With Meep, on r2SCAN, we obtain for TlHg6 in P4/mmm, tetragonal a WGP ER (λ = 193 nm) of -2.1 dB and a TM transmittance of the wire-grid polarizer at 193 nm of 10 %.
With DFT-r2SCAN, we obtain for VBiO4 in Pbcn, orthorhombic a frequency of the highest optical mode at q = 0 neglecting LO–TO splitting of 897 cm^-1, a dominant Raman peak position (120–400 cm⁻¹ window) of 356 cm^-1, a dS/dΩ of the strongest Raman line within 120–400 cm⁻¹ of 831.4 10⁻⁹ per cm and steradian, a Raman area ratio A_peak/A_total (strongest peak within 120–400 cm⁻¹ over full spectrum) of 14 % and a Raman efficiency summed over all non-longitudinal modes between 120 and 400 cm⁻¹ of 1930.8 10⁻⁹ per cm and steradian. Experiment gives VBiO4 (monoclinic scheelite (clinobisvanite), C2/c) a highest zone-centre phonon of 826 cm⁻¹ (powder, Raman spectroscopy).
With DFT-HSE06, we obtain for TcAg2Cl6 in R-3, rhombohedral a theoretical smallest direct band-gap energy Eg,dir of 2.69 eV and a theoretical energy gap including spin-orbit interaction of 2.60 eV.
With DFT-r2SCAN, we obtain for the (001) surface plane of AlNbTi2 in Cmcm, orthorhombic a work function φ of 4.43 eV.
With DFT-HSE06, we obtain for As2TeSe2 in C2/m a theoretical smallest direct band-gap energy Eg,dir of 1.14 eV.
With r2SCAN+DMFT at 600 K with a fixed double counting, we obtain for ordered Mg0.5Zn0.5Co2 in F-43m, cubic (double counting: fixed, bands: r2scan, kelvin: 600, wavelength: 5000) a theoretical paramagnetic-state gap in the dynamical mean-field theory calculation of optical properties of 0.0 eV, a R(5000 nm) from DMFT of 87 %, a DMFT absorption coefficient at 5000 nm of 35.2 per μm, a DMFT optical spectral weight below 0.5 eV relative to band theory of 102 %, a solar absorptance αs of a planar surface (DMFT) of 34.9 % and a DMFT luminous transmittance of a 10 nm thick metallic film of 24 %.
Calculations on monoclinic MgBa2Si2O7 with BSE on r2SCAN yield an O K-edge XLD of 1.41 Mb and an energy of the first O K-edge peak below the conduction band minimum (BSE) of 0.1 eV.
Calculations on the (31-1) surface of Ca4Al2Si2O11 in C2 with r2SCAN+rVV10 yield a surface energy γ of 1.49 J/m2.
With DFT-HSE06, we obtain for BiSrO3 in P21/c, monoclinic a theoretical smallest direct band-gap energy Eg,dir of 2.03 eV.
Calculations on La2CaSb2 in I4/mmm, tetragonal with r2SCAN+rVV10, from the optical spectrum yield a free-carrier plasma frequency ωp of 2.11 eV.
With DFT-HSE06, we obtain for ordered MgGeAs1.5P0.5 in C2, monoclinic a theoretical E_gap of 1.77 eV.
With r2SCAN+rVV10, we obtain for 2H-CdI2 a m*_DOS,e of 1.90 m0, a hole density-of-states effective mass of 5.06 m0, a minimum energy separation to the next conduction band for states near the CBM of 2.52 eV, a minimum directional electron effective mass of 0.43 m0, an electron effective mass in the heaviest direction of 1.03 m0 and a magnitude of the exchange splitting of the conduction band edge of 0.00 eV.
With DFT-r2SCAN, we obtain for MnCaTe2 in P-4m2, tetragonal a ΔEf of -1.08 eV per atom.
With Boltzmann equation in r2SCAN+U, we obtain for Sn2FeZnO6 in P1, triclinic a κC/(κP + κC) at room temperature (r2SCAN+U phonon BTE) of 4.64 % and a mean relative phonon linewidth at room temperature (r2SCAN+U) of 2.2 %.
Calculations on Zn2Pb3O8 in C2/m, monoclinic with DFT-r2SCAN yield a net spin moment of 0.00 μB/atom.
With HSE06 with spin-orbit coupling, on the junction's k-mesh, we obtain for In2CuLiSe4 in I-4, tetragonal a theoretical bandgap of the junction crystal including SOC of 1.44 eV.